{"formula": "tetragonal ZrCoNiSi₂", "sg": "I4̄m2", "xc": "AM05", "magnetic moment per atom [μB per atom]": 0.04}
{"formula": "In3GaP4", "sg": "Amm2", "xc": "mBEEF", "remark": "doubtful: it includes the strain energy of another functional's geometry", "formation enthalpy [eV per atom]": -0.32}
{"formula": "hexagonal Ti₃ZnN", "sg": "P6₃/mmc", "xc": "DFT-HSE06", "remark": "without LO-TO splitting", "highest Γ-point phonon frequency [1/cm]": 833}
{"formula": "In2Ga3As4Sb", "sg": "R3m", "case": "-2% biaxial strain in the (0001) plane", "xc": "SG4", "strain energy per atom [meV atom⁻¹]": 8.133, "average in-plane stress (σ_xx + σ_yy)/2 (tensile > 0) [GPa]": -2.437}
{"formula": "tetragonal Ga₅P₂AsSb₂", "sg": "I4̄m2", "xc": "DFT-HSE06", "formation enthalpy [eV per atom]": -0.34}
{"formula": "Ca2ThS4", "sg": "Cmmm", "xc": "DFT-PBEsol", "direction-averaged optical dielectric constant": 5.086, "mean long-wavelength refractive index": 2.255}
{"formula": "tetragonal WPtHg", "sg": "P4/nmm", "xc": "WC", "density of states within about 0.2 eV of the Fermi energy [states/eV per atom]": 0.470}
{"formula": "YTeF", "sg": "P63mc", "xc": "PET-MAD-S 1.6 (machine-learned potential)", "c44 [GPa]": 13.86, "ν_VRH": 0.323, "polycrystalline longitudinal elastic wave velocity v_l [km s⁻¹]": 4.241, "transverse wave speed c_T in a polycrystalline solid [km s⁻¹]": 2.168, "θ_D^el [K]": 249.8}
{"formula": "zinc-blende ZnSe", "sg": "F4̄3m", "xc": "vdW-DF-cx", "calculated energy gap [eV]": 1.21, "observed": "band gap 2.8 eV (cubic)"}
{"formula": "hexagonal Ta₃GaC₂", "sg": "P6₃/mmc", "xc": "vdW-DF-cx", "density of states within about 0.4 eV of the Fermi energy [states/eV per atom]": 0.223}
{"formula": "hexagonal HfScB₄", "sg": "P6/mmm", "case": "1/1 SL", "xc": "PET-OMAD-S (machine-learned potential)", "volume [Å3/atom]": 9.8}
{"formula": "hexagonal close-packed argon", "xc": "PBEsol+D3(BJ)", "volume [Å3/atom]": 35.6}
{"formula": "Mg2RuH6", "sg": "Fm-3m", "xc": "DFT-r2SCAN", "formation enthalpy [eV per atom]": -0.40}
{"formula": "LiGaSSe", "sg": "I212121", "case": "-2% biaxial strain in the (010) plane", "xc": "DFT-PBEsol", "remark": "without LO-TO splitting", "highest Γ-point phonon frequency [1/cm]": 389}
{"formula": "monoclinic RhPt₅", "sg": "C2/m", "case": "ε = +3.6% along [100], all other strain components zero", "xc": "SevenNet-0 (machine-learned potential)", "strain energy per atom [meV atom⁻¹]": 16.70, "stress along the uniaxial loading direction (positive for tension) [GPa]": 9.129}
{"formula": "tetragonal Ba₆AlGaO₁₀", "sg": "I4̄2m", "xc": "DFT-PBEsol", "polycrystalline longitudinal elastic wave velocity v_l [km s⁻¹]": 4.554, "transverse wave speed c_T in a polycrystalline solid [km s⁻¹]": 2.441, "θ_D^el [K]": 318.6}
{"formula": "LaHgS2", "sg": "Pmma", "xc": "N12", "density of states within about 0.2 eV of the Fermi energy [states/eV per atom]": 0.647}
{"formula": "CuZn3Te4", "sg": "P-43m", "xc": "DFT-HSE06", "density of states within about 0.4 eV of the Fermi energy [states/eV per atom]": 0.399}
{"formula": "hexagonal TiRh₂", "sg": "P6₃/mmc", "xc": "DFT-PBEsol", "volume [Å3/atom]": 14.0}
{"formula": "NiAuTe", "sg": "P4/nmm", "xc": "DFT-PBEsol", "c33 [GPa]": 190.9, "c44 [GPa]": 16.02, "orientationally averaged unscreened plasma frequency [eV]": 4.779, "intraband plasma energy for polarisation parallel to the basal plane [eV]": 4.786, "Drude plasma energy ħω_p along the c axis [eV]": 4.763, "direction-averaged ρλ [10⁻¹⁶ Ω m²]": 13.02}
{"formula": "monoclinic K₄SnGeSe₂Te₂", "sg": "Pm", "xc": "r2SCAN+rVV10", "formation enthalpy [eV per atom]": -0.92}
{"formula": "trigonal NaPbIrH₆", "sg": "P3m1", "xc": "DFT-r2SCAN", "formation enthalpy [eV per atom]": -0.17}
{"formula": "rhombohedral As₂SSe₂", "sg": "R3̄m", "case": "(0001) biaxial strain, ε = +3%", "xc": "rVV10", "remark": "without LO-TO splitting", "highest Γ-point phonon frequency [1/cm]": 231}
{"formula": "tetragonal AgCuPS₄", "sg": "I4̄", "case": "(001) biaxial strain, ε = -3%", "xc": "DFT-r2SCAN", "density of states within about 0.2 eV of the Fermi energy [states/eV per atom]": 0.811, "strain energy per atom [meV atom⁻¹]": 4.583, "average in-plane stress (σ_xx + σ_yy)/2 (tensile > 0) [GPa]": -0.920}
{"formula": "monoclinic Al₄N₃P", "sg": "Pm", "xc": "DFT-r2SCAN", "volume [Å3/atom]": 12.4}
{"formula": "orthorhombic TiIr", "sg": "Cmmm", "xc": "rMS-RPBEl", "volume [Å3/atom]": 14.8, "observed": "TiIr (P4/mmm): volume 15.21 Å³/atom (diffraction)"}
{"formula": "tetragonal NaMnSe₂", "sg": "I4̄m2", "xc": "DFT (LDA)", "formation enthalpy [eV per atom]": -0.43}
{"formula": "hexagonal TaPdS₂", "sg": "P6̄m2", "xc": "PET-OMat-S (machine-learned potential)", "volume [Å3/atom]": 18.2}
{"formula": "MgPbS2", "sg": "P63mc", "xc": "DFT-HSE06", "calculated smallest valence-to-conduction band gap at the same k-point [eV]": 2.993}
{"formula": "tetragonal LaAg₂Sn₂", "sg": "I4/mmm", "xc": "DFT-r2SCAN", "density of states within about 0.2 eV of the Fermi energy [states/eV per atom]": 0.253, "orientationally averaged unscreened plasma frequency [eV]": 3.907, "intraband plasma energy for polarisation parallel to the basal plane [eV]": 4.116, "Drude plasma energy ħω_p along the c axis [eV]": 3.451, "direction-averaged ρλ [10⁻¹⁶ Ω m²]": 25.84, "(ρλ)_ab [10⁻¹⁶ Ω m²]": 25.00}
{"formula": "rhombohedral Li₄CdN₂", "sg": "R3̄m", "xc": "DFT-r2SCAN", "unit-cell parameter a [Å]": 3.599, "c-axis length [Å]": 20.49, "mass per unit volume [g/cm³]": 3.645, "average nearest-neighbor distance [Å]": 2.047}
{"formula": "rhombohedral Ga₃Al₂P₂Sb₃", "sg": "R3m", "case": "(0001) biaxial strain, ε = +1%", "xc": "DFT-PBEsol", "lowest optical phonon frequency at Γ (imaginary shown as negative) [1/cm]": 34.93}